DFT results

* emplectite CuBiS$_2$, under biaxial strain of +2.4% in the (001) plane: DFT-PBE direction-averaged hole mass m$_h$ (harmonic mean) 2.189 mₑ, E$_{strained}$ − E$_{unstrained}$ 4.134 meV per atom
* LaGa$_2$ (P6/mmm, no. 191): DFT-PBE average volume per atom 24.3 Å³/atom [experimental value: volume 23.72 Å³/atom (293 K, diffraction)]
* WNbAl10 (P312): DFT-r2SCAN (remark: doubtful) mean density of states in a window of roughly ±0.4 eV centred on E$_F$ 0.266 states/eV per atom
* Ga$_2$Al$_2$N$_3$Sb (Pm, no. 6), constrained to the Ga$_2$Al$_2$N$_3$As lattice: DFT (LDA) mean density of states in a window of roughly ±0.2 eV centred on E$_F$ 0.117 states/eV per atom
* HfZr$_2$SiO$_8$ (I-4, no. 82), pressure: 15 GPa: WC (remark: doubtful) m$_e$* 1.34 mₑ
* GeS, freestanding sheet: SevenNet-0 (machine-learned potential) (remark: without LO-TO splitting) highest Γ-point phonon frequency 228 1/cm
* Ti$_2$VS$_2$Se$_4$ (P3m1, no. 156): DFT (LDA) calculated bandgap 0.00 eV
* h-BN, -2% strain applied along the [11-20] axis: DFT-r2SCAN m$_e$* 0.55 mₑ
* Sn$_2$GeSiO$_8$ (P2/m, no. 10), under biaxial strain of -2% in the (001) plane: DFT-PBEsol first-shell Ge bond distance (max.) 1.906 angstrom, perpendicular strain ε$_⊥$ along the (001) normal 2.378 %
* CuSiO3 (Imm2): SevenNet-0 (machine-learned potential) formation enthalpy -1.69 eV per atom
* AgF (Pm-3m, no. 221), under biaxial strain of -2% in the (001) plane: DFT-PBE average volume per atom 13.8 Å³/atom [experimental value: unstrained AgF (Fm-3m): volume 14.89 Å³/atom (diffraction)]
* ordered Sn$_{0.3}$Ge$_{0.3}$Si$_{0.4}$ (Imm2, no. 44), under biaxial strain of +1.2% in the (100) plane: DFT-PBE average volume per atom 26.2 Å³/atom